Calculated properties

formula  space group  system  method  remark  result  experimental value
ordered Mg0.2Zn0.8S0.2Se0.8  #160  (11-20)-oriented surface, 4.0 Å slab  vdW-DF-C09  -  calculated bandgap 2.9 eV  -
Cd2MgSeTe2  #156  (11-20)-oriented surface, 6.8 Å slab  HSE06@PBE  -  E_vac − E_CBM 3.7 eV  -
Ge2Si3  C2/m  -  GGA-PBE  -  ΔEf 0.0 eV/atom  -
ordered Sn0.5Si0.5O2  #113  (100)-oriented surface, 4.5 Å slab  GGA-PBE  -  E_vac − E_CBM 5.1 eV  -
WIrO6  #123  point defect W_{Ir}^{0}, simulation box of 32 atoms  LDA  -  DOS within ~0.4 eV of EF 0.386 states/eV per atom  -
ordered Al0.5Ga0.5As  #115  (100)-oriented surface, 10.2 Å slab  LDA  -  ionisation energy 5.2 eV  -
titanium monosilicide  #65  (010)-oriented surface, 4.1 Å slab  LDA  -  mean nearest-neighbour distance 2.585 Å; film thickness t from the outermost nuclear positions 2.056 Å; minimum atomic pair distance r_min 2.567 Å  -
PtNiAl2  #139  -  GGA-PBEsol  -  lowest optical-branch frequency at the BZ center (negative for an imaginary mode) 83.80 cm^-1  -
ZnSiCl6  -  nanosheet  HSE06@PBE  -  E_vac − E_CBM 3.3 eV  -
Al3In2GaSe6  -  sheet  r²SCAN  -  ΔEf -0.8 eV/atom  -
ordered InSe0.5S0.5  #160  nanosheet, 3-layer stack  PBE+D3(BJ)  -  mean nearest-neighbour distance 2.593 Å; thickness d from the bottommost to the topmost atom 21.62 Å; avg. interlayer spacing 8.172 Å  -
PtCuAl2  #4  (001)-oriented surface, 4.8 Å slab  AM05  -  DOS within ~0.2 eV of EF 0.347 states/eV per atom  -
Ti2CrN3  #139  (110)-oriented surface, 4.2 Å slab  GGA-PBE  -  WF 3.1 eV  -
ordered NaTa0.5Nb0.5O3  #146  -  HSE06@PBE  -  calculated bandgap 4.7 eV  -
LiAgCl2  R3m  (11-20) surface, 6.0 Å film  vdW-DF-cx  -  surface energy 0.3 J m-2  -
Ru  -  (001) film, about 9 Å thick  r²SCAN  -  DOS within ~0.2 eV of EF 1.408 states/eV per atom  -
diamond-cubic germanium  -  -  GFN1-xTB (tight binding)  -  V/N 24 Å^3/atom  volume 22.63 Å³/atom (diffraction)
O3-type sodium chromium disulfide  -  point defect I_{S}, 1/14 substitution  AM05  doubtful: it includes the strain energy of another functional's geometry  substitution energy E_sub 1.6 eV  -
ScCuSi  #189  -  GGA-PBE  -  DOS within ~0.4 eV of EF 0.248 states/eV per atom  -
ordered Mg0.75Zn0.25O  #221  point defect V_{Zn}^{0}, simulation box of 32 atoms  GGA-PBEsol  -  average outward breathing displacement of the defect's nearest neighbours 0.143 Å; maximum change in position of a host atom 0.143 Å  -
zinc tungstate  #13  -  HSE06@PBE  -  calculated direct gap Eg,dir 4.674 eV  -
GaB3As4  P-43m  -  GGA-PBE  -  me* 0.26 m0  -
lanthanum lutetium oxide  #156  (11-20)-oriented surface, 7.5 Å slab  GGA-PBEsol  -  ionisation energy 4.2 eV  -
Si5C3  Pm  neutral Si vacancy (site 2 of 5), 32-atom cell, Si-rich  GGA-PBEsol  -  formation energy E_f 3.3 eV  -